Simulation summary

CoCrCl₆ in R3̄, No. 148 by SOGGA11 → calculated band gap 0.0 eV
Mn₅Pt₄Au in P4/mmm, No. 123, spin polarisation off by LDA → calculated band gap 0.0 eV
C₈H₁₀ in Pbca, No. 61, (100) biaxial strain, ε = -3% by rVV10 → calculated band gap 5.3 eV
GaAl₂P₂As in P3m1, No. 156 by PBEsol → calculated band gap 1.2 eV
ordered SnS₀.₄Se₀.₄Te₀.₂ in R3m, No. 160 by r2SCAN → calculated band gap 0.3 eV
ordered AgCd₀.₅Zn₁.₅GaS₄ in P1, No. 1 by revPBE0 → calculated band gap 3.4 eV
LuInS3 in Cmc21 by r²SCAN+D3(BJ) → calculated band gap 2.3 eV
PbSnSeTe in P6₃mc, No. 186 by GLLB-SC → calculated band gap 1.0 eV
Sn₂TiGe₃Se₁₂ in P1, No. 1 by TPSSh → calculated band gap 1.6 eV
ScOF in Pmmn by DSH → calculated band gap 8.5 eV
Co₄PtPd₂Ni₃ in P4mm, No. 99, at a pressure of 5 GPa by PBEsol → calculated band gap 0.0 eV
NbV4Rh in F-43m, +3% uniaxial strain along [001], other dimensions held by HSE06 → calculated band gap 0.0 eV
In₄CaBi₂ in C2/m, No. 12 by HSE06 → calculated band gap 0.0 eV
rhombohedral Sb, applied [112̄0]–[0001] shear of +3% by LAK → calculated band gap 0.0 eV; vs observed: unstrained Sb (amorphous): band gap = 0.1 eV
SrLi₂O₂ in I4₁/amd, No. 141 by evGW0@r²SCAN → calculated band gap 5.1 eV
Ce2RhCuGe4 in Amm2 by PBEsol → calculated band gap 0.0 eV
LaPdPb₂ in Cmcm, No. 63, in the LaPdSn₂ lattice by HSE12+SOC → calculated band gap 0.0 eV
Mg₄As₂N in I4/mmm, No. 139 by HSE03 → calculated band gap 0.0 eV
Ga2SbAs in Cm by PBEsol → calculated band gap 0.0 eV; vs observed: GaAs0.5Sb0.5 (alloy, F-43m): band gap = 0.81 eV
HfNi₈ in I4/mmm, No. 139 by HSE06 → calculated band gap 0.0 eV
InAl₂P₂Sb in Imm2, No. 44 by HSE06 → calculated band gap 1.2 eV
ZrSiO₄ in R3̄m, No. 166 by r2SCAN → calculated band gap 1.9 eV; vs observed: ZrSiO4 (I41/amd): band gap = 7.1 eV (estimate from synchrotron-excited luminescence spectra)
SrO₂ in Pnma, No. 62 by r2SCAN → calculated band gap 2.9 eV
ordered Cd₀.₇₅Mg₀.₂₅Se in R3m, No. 160 by HSE06 → calculated band gap 1.8 eV
TiMn2S6 in C2/m, at 4 GPa by HSE06 → calculated band gap 0.0 eV
NaCdPS₄ in I4̄, No. 82 by evGW0@r²SCAN → calculated band gap 4.8 eV
CaZrSeO₆ in P312, No. 149, (112̄0) biaxial strain, ε = +1.6% by M06 → calculated band gap 4.7 eV
MgPdAu₆ in I4/mmm, No. 139, (001) biaxial strain, ε = -2.4% by v2-sregTM → calculated band gap 0.0 eV
Ba₂SrInO in P4/mmm, No. 123 by LDA → calculated band gap 0.0 eV
CaInI₃ in Cmcm, No. 63 by DD-r²SCANH → calculated band gap 4.2 eV
Sr2TaNO3 in Immm, +3% biaxial strain in the (001) plane by r2SCAN → calculated band gap 1.1 eV
MnP-type VS by LAK → calculated band gap 0.0 eV